B2 HgLa(110) surface, 13.8 Å thin film
functional: r2SCAN meta-GGA
work function: 3.18 eV

Hg2Ca3, thin (100)-oriented layer, approx. thickness 8 Å, Mg instead of the outermost Hg
functional: DFT (PBEsol)
work function: 3.06 eV

gold (Au) (No. 225), (111) surface plane, 11.8 Å thin film
functional: PBE+D4
work function: 5.26 eV
lab value: work function = 5.31 eV ((111) face)

CoNiAl2 (P21), (001) surface, 13.7 Å film
functional: DFT (PBEsol)
work function: 4.53 eV

PtTiGe2(100) surface (No. 31), 5.5 Å thin film
functional: DFT (PBEsol)
work function: 4.53 eV

IrRu2, thin (0001)-oriented layer, approximately 13 Å thick, {111} in cubic notation, with silver replacing the outermost ruthenium
functional: RPBE
work function: 4.61 eV

TiCu2Al (P4mm), (110) surface, 8.3 Å film
functional: r2SCAN meta-GGA
work function: 4.33 eV

InSc3N4(010) surface (No. 12), 4.8 Å thin film
functional: DFT (PBE)
work function: 3.74 eV

MnNiO2 (P4/mmm), (110) surface, 8.7 Å film
functional: DFT-LDA
remark: not the ground state
work function: 3.97 eV

PtZrSi2(100) surface (No. 31), 8.1 Å thin film
functional: DFT-LDA
work function: 4.37 eV

Al2Ni(001) surface (No. 71), 8.0 Å thin film
functional: DFT (PBE)
work function: 4.13 eV

BiSbSe2Te, P substituting for Te in a sheet, 1 in 7
functional: DFT (PBEsol)
work function: 5.52 eV

NbO (Pm-3m), (110) surface, 6.9 Å film
functional: DFT-LDA
work function: 2.80 eV

Zr3Hf(11-20) surface (No. 187), 9.5 Å thin film
functional: DFT (PBE)
work function: 3.22 eV

AlCuAg(11-20) surface (No. 156), 5.6 Å thin film
functional: DFT (PBEsol)
work function: 4.19 eV

MoHfCN(11-20) surface (No. 156), 4.5 Å thin film
functional: r2SCAN meta-GGA
work function: 3.82 eV

Ru5Rh (C2/m), (100) surface, 19.6 Å film
functional: DFT (PBE)
work function: 5.14 eV

Co2CuAl (C2/c), (001) surface, 6.2 Å film
functional: r2SCAN meta-GGA
work function: 4.65 eV

ZrSnSe4 (C2/m), sheet, 2 layers
functional: DFT-LDA
work function: 6.01 eV

TiMoN2 (P-3m1), (10-10) surface, 12.2 Å film
functional: DFT-LDA
work function: 4.50 eV

manganese monosulfide (MnS), thin (001)-oriented layer, approx. thickness 12 Å, Ni instead of the outermost Mn
functional: DFT (PBEsol)
work function: 5.21 eV

NbP2 (C2/m), (100) surface, 7.7 Å film
functional: DFT (PBEsol)
remark: doubtful
work function: 3.79 eV

NbTi2N3(001) surface (No. 139), 6.4 Å thin film
functional: DFT (PBEsol)
work function: 3.11 eV

WTaS4, isolated sheet
functional: optB88-vdW
work function: 5.95 eV

potassium metal (K) (No. 229), (110) surface plane, 11.1 Å thin film
functional: vdW-DF2
remark: doubtful: the k-mesh, or the interpolation on it, may be too coarse
work function: 1.33 eV
lab value: work function = 2.39 eV (single crystal, (110) face)

PtCo, thin (001)-oriented layer, approximately 9 Å thick, {311} in cubic notation, with iridium replacing the outermost platinum
functional: r2SCAN meta-GGA
work function: 5.10 eV

NiFe2(100) surface (No. 12), 18.4 Å thin film
functional: r2SCAN meta-GGA
work function: 4.91 eV

rhombohedral graphite (carbon), isolated sheet, 3-layer
functional: rev-vdW-DF2
work function: 4.45 eV
lab value: C (graphene monolayer, P63/mmc): work function = 4.4 eV (monolayer, UPS)

Ba-122 (BaFe2As2), thin (101)-oriented layer, approx. thickness 8 Å, P instead of the outermost As
functional: DFT (PBE)
remark: doubtful: the cells may be in different spin or electronic states, so their differences needn't come from the stated change
work function: 3.89 eV

titanium(II) sulfide (TiS), thin (10-10)-oriented layer, approx. thickness 8 Å, Se instead of the outermost S
functional: DFT (PBE)
work function: 4.03 eV

Ni3S2 (R32), (10-11) surface, 12.2 Å film
functional: DFT (PBE)
work function: 4.63 eV

C54 TiGe2 (Fddd), (001) surface, 11.0 Å film
functional: optB88-vdW
work function: 4.26 eV